First-principles data

Crystal & Symmetry & Case & measured & Theory & Result \\
\hline
vanadium dioxide(M2) & - & - & density = 4.05 g/cm³ (VO2(B)) & r2SCAN+U & density 4.65 g cm⁻³; energy relative to competing phases -9 meV/atom \\
BCuS2 & C222, no. 21 & - & BCuS2 (I-42d): optical gap = 3.61 eV (at an unstated temperature, by diffuse reflectance, on a powder) & r2SCANh & calculated minimum direct energy gap 2.64 eV; density 4.09 g cm⁻³; energy relative to competing phases 43 meV/atom \\
Ca5Cd2Pt & Fmmm, no. 69 & - & - & r²SCAN & mean atomic volume 29.9 Å^3/atom \\
tungsten oxydichloride & P42/mcm, no. 132 & - & - & r2SCAN+U+rVV10 & mean atomic volume 20.3 Å^3/atom \\
B5H4KO10 & Aea2, no. 41 & - & - & r2SCAN+rVV10 & density 1.61 g cm⁻³; energy relative to competing phases 60 meV/atom; cohesive energy 5.63 eV/atom \\
Na3PdH7 & R-3m & - & - & r²SCAN & mean atomic volume 11.1 Å^3/atom \\
Fe2Ga2O11Sr4 & Cmmm, no. 65 & - & - & r2SCAN+U & site magnetic moment (max.) 3.14 μB; saturation magnetization 0.00 T; energy of the lowest non-ferromagnetic order relative to the ferromagnetic state -175.9 meV per magnetic atom \\
Cl2NbO5Re & Cm, no. 8 & - & - & r2SCAN+rVV10 & formation enthalpy -1.87 eV/atom \\
MnO4Ti & Cmmm, no. 65 & - & - & r2SCAN+U & density 4.68 g cm⁻³; energy relative to competing phases 13 meV/atom \\
CoFeF6 & R-3 & - & - & HSE & site magnetic moment (max.) 4.09 μB; saturation magnetization 0.11 T \\
Nb2O4Rb & Pmm2, no. 25 & - & - & r²SCAN & magnetic moment 0.04 μ_B/atom \\
cesium silver antimony chloride double perovskite & Fm-3m, no. 225 & - & - & HSE06 under pressure (with r2SCAN+rVV10's cells and pressures) & dE_g/d(ln V) (HSE06) 2.65 eV; dE_g/d ln V of the lowest direct gap (HSE06) 0.79 eV \\
cobalt tetrafluoride & R-3, no. 148 & - & - & r2SCAN+U & magnetic moment 0.60 μ_B/atom \\
GeMnNd & Pnma, no. 62 & - & - & r²SCAN & density 6.98 g cm⁻³; energy relative to competing phases 36 meV/atom; DOS(EF) 0.64 per eV per atom \\
GeSe6Ta3 & P6322, no. 182 & no spin & - & r²SCAN & density 8.11 g cm⁻³; cohesive energy 5.08 eV/atom; DOS(EF) 0.31 per eV per atom \\
W2MoReB4 & Pmm2 & - & - & r²SCAN & formation enthalpy -0.34 eV/atom \\